Computed values

compound & space group & system & expt. & theory & remark & static dielectric constant \\
\hline
SrGeF & R$\bar{3}$m, no. 166 & - & - & PBEsol & doubtful & 15.7 \\
tetragonal CaN$_2$Sn & I$\bar{4}$2d, #122 & - & - & r2SCAN+D3(BJ)-ATM & - & 13.5 \\
MgSe & P4$_2$/mnm, no. 136 & - & - & PBEsol+D4 & doubtful: the cell's symmetry or starting geometry may have kept it from a lower structure & 7.0 \\
InGaS2 & P21/m & - & - & PBEsol & doubtful & 15.4 \\
FrK4Br5 & Immm & +2.4% uniaxial strain along [010] & - & PBEsol & - & 7.8 \\
MgHgO$_2$ & R$\bar{3}$m, no. 166 & - & - & PBEsol & - & 8.7 \\
Ca$_2$CdTeO$_6$ & R3, no. 146 & - & - & r2SCAN & - & 12.2 \\
BaC$_2$ & C2/m, no. 12 & in the CaC$_2$ lattice & - & PBEsol & doubtful: a control may not isolate what it is meant to, or may not be quite as described & 9.8 \\
SrSiAsP & I2$_1$2$_1$2$_1$, no. 24 & - & - & PBEsol & doubtful & 18.3 \\
Mg4ZnS3Se2 & R3m & +0.5% biaxial strain in the (0001) plane & - & r2SCAN & - & 7.0 \\
ZnGaPS & R3m & - & - & PBEsol & - & 10.9 \\
half-Heusler TiIrSb & F-43m & - & - & PBEsol & - & 25.9 \\
CsCuCdTe2 & Cmme & - & - & PBEsol & - & 11.6 \\
InCdBiBr4Cl2 & C2 & - & - & PBEsol & - & 15.1 \\
CsKScBiSe4 & P2/m & - & - & r2SCAN+D3(BJ) & - & 19.6 \\
AlN & F$\bar{4}$3m, no. 216 & -3% uniaxial strain parallel to [110] & AlN (F-43m): static permittivity = 8.07 (film, from the ellipsometric dielectric function) & LDA & - & 8.2 \\
MgGeP$_2$O$_8$ & C2/m, no. 12 & -2% uniaxial strain parallel to [001] & - & r2SCAN+D3(BJ) & - & 7.9 \\
NaHClBr & Cm, no. 8 & - & - & AM05 & - & 7.5 \\
CuPS$_3$ & P4$_2$/mnm, no. 136 & - & - & r2SCAN+D4 & - & 8.5 \\
Mg2Cd3S4Se & R3m & - & - & PBEsol & doubtful & 8.6 \\
Li$_4$TeS$_3$ & P1, no. 1 & - & - & r2SCAN & - & 10.4 \\
MgZnCdO3 & P1 & - & - & r2SCAN & - & 8.3 \\
Na2LiNb3O6 & Cm & - & - & PBEsol & - & 13.7 \\
MgSnBr$_6$ & R$\bar{3}$, no. 148 & (0001) in-plane biaxial strain of -1.5% & - & r2SCAN+D3(BJ) & - & 10.5 \\
RbAuF$_6$ & R$\bar{3}$, no. 148 & - & - & r2SCAN & - & 4.5 \\
Ca$_3$BAsO$_3$ & P6$_3$/mmc, no. 194 & - & - & PBEsol & - & 14.2 \\
Na$_4$Sn$_2$Se$_3$STe$_2$ & P1, no. 1 & - & - & r2SCAN & - & 7.2 \\
Na2BaSiTe4 & I-42m & - & - & r2SCAN & - & 10.8 \\
K$_2$SnSe$_3$ & P$\bar{1}$, no. 2 & (001) in-plane biaxial strain of -1% & - & r2SCAN & - & 7.8 \\
SrSnO$_3$ & Cmcm, no. 63 & +1.6% strain along the [100] axis, no transverse cell relaxation & unstrained SrSnO3 (perovskite, Pnma): static permittivity = 18 (ceramic, 293 K, at 1 MHz) & r2SCAN & - & 12.3 \\
NaLiNb$_2$O$_6$ & R3, no. 146 & - & - & r2SCAN+D3(BJ)-ATM & - & 18.0 \\
SrLaPSe & R3m & +1.6% biaxial strain in the (0001) plane, other dimensions held & - & r2SCAN & - & 19.1 \\